crystal; symmetry; system; experiment; method; remark; computed band gap [eV]
InY₃Al₂N₆; P3m1; -; -; DFT-LDA; -; 1.23
In₂O₃; C2/m; -; In2O3 (Ia-3): band gap 2.8 eV (indirect); GGA-PBE; -; 0.75
SrCdO2; R-3m; on the lattice of SrCaO2; -; GGA-PBE; -; 1.39
LiAsF₆; R-3; -; -; HSE; -; 7.56
LaPt₄In; F-43m; +1% biaxial strain in the (001) plane; -; r²SCAN; -; 0.00
NiAuMg₂; P4/mmm; +1% biaxial strain in the (110) plane, other dimensions held; -; optB86b-vdW; -; 0.00
MgCoTi₂O₆; R3; on the lattice of MgMnTi2O6; -; GGA-PBE; doubtful; 0.54
Ge₂Sb₂Te₅; P-1; -; Ge2Sb2Te5 (amorphous): optical gap 0.7 eV (approximate); GGA-PBE; -; 0.00
Y2HfTiO7; Cm; +1% biaxial strain in the (100) plane; -; HSE; -; 5.92
In₆P₃As₂Sb; P-4m2; at 2 GPa; -; revTPSS; -; 0.20
α-PtO₂; P-3m1; +2.4% biaxial strain in the (0001) plane; PtO2 (P-3m1): band gap 1.8 eV (nanostructure, quoted from Jin et al.); r²SCAN; -; 1.41
ordered AlAs₀.₇₅Sb₀.₂₅; Pmm2; -; -; DFT-LDA; -; 0.92
BiSbS₃; C2/m; -; -; GGA-PBE; -; 0.51
GaB2P3; P3m1; -; -; HSE06@PBE; -; 0.79
BaSrTi2O6; P4/mmm; +1.5% uniaxial strain along [001]; Ba0.5Sr0.5TiO3 (alloy, Pm-3m): optical gap 3.96 eV (film); GGA-PBE; -; 1.70
ordered Mg₀.₂₅Zn₀.₇₅O; Pmm2; -; Mg0.25Zn0.75O (alloy, wurtzite, P63mc): band gap 3.8 eV (film, 300 K, optical absorption); GW (G0W0 from PBE); -; 2.29
TiPt₂NiSi₄; Pm; +2.4% biaxial strain in the (010) plane, other dimensions held; -; GGA-PBEsol; -; 0.00
HfZr3O8; P-4m2; -; -; mBJ; -; 5.17
Zn2SSe; P3m1; +1% biaxial strain in the (0001) plane; -; PBE+D3(BJ); -; 1.67
Sb4PO4Cl; C2/m; -; -; GGA-PBEsol; doubtful: the gap is so narrow that the bands may be crossed or inverted; 0.04
BiSbSe2Br2; P21/m; -; -; GLLB-SC; -; 2.19
HgAl₅; P-6m2; -; -; r2SCAN+D4; -; 0.00
Ga₆P₃As₂Sb; P3m1; -; -; PBE0; doubtful: the step to a band edge, which was taken from another method's bands, may not hold here; 0.59
LiSbS₃; R3c; -; -; r2SCAN+rVV10; -; 0.69
HgBr; I4/mmm; +1.6% uniaxial strain along [100], other dimensions held; -; HSE06@PBE; -; 2.79
InGa4AlN6; P3m1; -1% uniaxial strain along [0001]; -; GGA-PBEsol; -; 1.10
GeSb2STe3; -; sheet, +0.8% uniaxial strain along a shortest lattice vector; -; HSE; -; 0.42
Mg₂PI; R3m; -; -; HSE06@PBE; -; 1.97
AlB₃N₄; Imm2; at 1 GPa; -; PBE0; -; 4.51
ordered Sc₀.₅Ga₀.₅N; R-3m; +1% biaxial strain in the (0001) plane; -; HSE; -; 2.66
AuGaSn₂O₆; R3; -; -; GGA-PBE; -; 0.00
KTlBr2; P-3m1; -; -; GW (G0W0 from PBE); -; 5.07